DFT results

| Crystal | Space group | System | Method | Remark | Result | experiment |
|---|---|---|---|---|---|---|
| oxygen-bridged silicon dimer capped with chlorine on the left and hydrogen on the right | - | - | VASP (PBE, half hole) | - | O 1s chemical shift -1.05 eV; left-atom Si 2p BE shift 1.70 eV | - |
| silver (111) surface capped with Ag₃Cu (10000 Pa, 400 °C) | - | - | RPBE | - | minimum exchange energy with the second layer -0.17 eV; barrier for the reaction of atomic oxygen with atomic hydrogen 0.80 eV | - |
| hexagonal BaPt | P6₃/mmc, No. 194 | - | r2SCAN+rVV10 | - | volume 30 Å^3/atom | volume = 30.01 Å³/atom (293 K, diffraction) |
| ScCo2Si2 | I4/mmm | - | DFT-r2SCAN | - | magnetic moment per atom 0.0 μB/atom | - |
| trigonal As₂Cu₃Y | P3̄m1, No. 164 | - | DFT-r2SCAN | - | volumetric mass density 7.33 g/cm3; energy above the convex hull of competing phases 65 meV/atom; cohesive energy per atom 4.15 eV atom⁻¹; density of states at the Fermi level 0.04 per eV per atom | - |
| tetragonal BePS₄Tl | I4̄, No. 82 | (100) face | r2SCAN+rVV10 | - | E_vac − E_VBM 6.3 eV | - |
| Zr6Au2O | I4/mmm | - | DFT-r2SCAN | - | γ (most stable face and termination) 1.49 J m⁻²; work function of the most stable termination of the lowest-energy surface 2.90 eV | - |
| tetragonal BrCl₂Cs₃ | P4/mmm, No. 123 | - | r2SCAN+rVV10 | - | volume 36 Å^3/atom | - |
| tetragonal CsRh₂Se₂ | I4/mmm, No. 139 | - | DFT-PBE | - | volumetric mass density 6.67 g/cm3; energy above the convex hull of competing phases 59 meV/atom; cohesive energy per atom 3.96 eV atom⁻¹; density of states at the Fermi level 1.00 per eV per atom | - |
| matlockite-type BrCaH | - | - | r2SCAN+rVV10 | - | volumetric mass density 3.47 g/cm3; energy above the convex hull of competing phases -42 meV/atom | density = 3.38 g/cm³ (PbClF type, 298 K) |
| Si: silicon with 3 Ag and 1 H added, structure fa8cc0 | - | - | Our DFT code (PBEsol) | - | energy relative to the starting structure 0.17 eV | - |
| orthorhombic PSSc | Pnma, No. 62 | (103) face | DFT-r2SCAN | - | surface energy per unit area 0.8 J m⁻² | - |
| tetragonal CoSc₂ | I4/mcm, No. 140 | - | DFT-r2SCAN | - | magnitude of the spin polarization at the Fermi level 0.0 % | - |
| MOS structure with WC gate, 2.4 nm HfO₂ dielectric and 0.4 nm SiO₂ interlayer (1 Sc in the capping plane, 3 N in the O plane) | - | - | DFT-PBE | - | work of separation (WoS) 6.96 J m⁻² | - |
| rhombohedral O₃SiSn | R3̄, No. 148 | (0001) face | r2SCAN+rVV10 | - | depth of the valence band maximum below the vacuum level in semilocal DFT 4.58 eV; electron affinity (semilocal DFT) 2.79 eV | - |
| orthorhombic In₅Lu₃ | Cmcm, No. 63 | (110) face | DFT-PBE | - | surface energy per unit area 0.8 J m⁻² | - |
| Pt on Ru(0001) at 50 °C and 100 Pa with −1.5% applied strain | - | - | Our DFT code (PBE) | counted from water less hydrogen | energy of adsorbed oxygen 1.93 eV | - |
| crystal of GaSb grown at anion share 0.9 and a temperature of 695 °C, with zinc doping of 10^20.12 per cm³ | - | - | Our DFT code (r2SCAN) | - | log₁₀ of the hole density in cm⁻³ 20.12; acceptor ionization energy 0.0106 eV; thermodynamic supersaturation -0.524 eV | - |
| ultrathin H–Ge₂Si₁Ge₃–H layer compressed by 2.5% with 1.5×10¹³ added electrons per square centimeter | - | - | Our DFT code (LDA, rigid bands) | - | Stark-induced change in the band gap -98 meV | - |
| orthorhombic Ho₂InNi₂ | Cmmm, No. 65 | - | DFT-r2SCAN | - | volumetric mass density 9.40 g/cm3; energy above the convex hull of competing phases -36 meV/atom; density of states at the Fermi level 0.51 per eV per atom | - |
| orthorhombic InLuS₃ | Cmc2₁, No. 36 | - | DFT-r2SCAN | - | magnetic moment per atom 0.0 μB/atom | - |
| tetragonal BeOs₂ | I4/mcm, No. 140 | (211) face | DFT-PBE | - | surface energy per unit area 2.8 J m⁻² | - |
| CsAu4Sn3 | P4/mmm | - | DFT-PBE | - | volume 28 Å^3/atom | - |
| trigonal GeLuO₆Sb | P312, No. 149 | - | DFT-HSE06 | - | calculated band gap 5.3 eV | - |
| monoclinic Ba₃N₃RbTe₃ | P2/m, No. 10 | potassium incorporated on the barium sublattice | the study of a defect (r2SCAN, against HSE06's band edges) | - | ΔH_f of the defect at E_F = E_VBM + E_g/2 in its most favorable growth limit 0.84 eV | - |
| orthorhombic Cl₁₆F₁₆K₇LiSc₈ | Fmm2, No. 42 | (100) face | DFT-r2SCAN | perhaps lowered by a distortion | surface energy per unit area 0.4 J m⁻² | - |
| Cu2O, doped with 10^15 cm⁻³ N, grown at 600 °C with anion share 1 | - | - | Our DFT code (r2SCAN) | - | log10(compensating charge concentration [cm^-3]) 13.69 | - |
| KCu2Se2 | I4/mmm | - | DFT-PBE | - | enthalpy of formation -0.5 eV atom⁻¹ | - |
| rhombohedral Ba₂InRh₃ | R3̄m, No. 166 | (101̄1) face | DFT-r2SCAN | - | surface energy per unit area 0.7 J m⁻² | - |
| cubic AlLiO₂ | Fd3̄m, No. 227 | - | DFT-r2SCAN | - | volumetric mass density 3.47 g/cm3; energy above the convex hull of competing phases 8 meV/atom; cohesive energy per atom 5.67 eV atom⁻¹ | AlLiO2 (γ, P41212): density = 2.615 g/cm³ |
| triclinic CeH₂N₂ | P1̄, No. 2 | (011̄) face | r2SCAN+rVV10 | - | surface energy per unit area 0.8 J m⁻² | - |
| trigonal CaCsO₄P | P31c, No. 159 | - | r2SCAN+rVV10 | - | volumetric mass density 3.38 g/cm3; energy above the convex hull of competing phases 69 meV/atom; cohesive energy per atom 5.40 eV atom⁻¹ | - |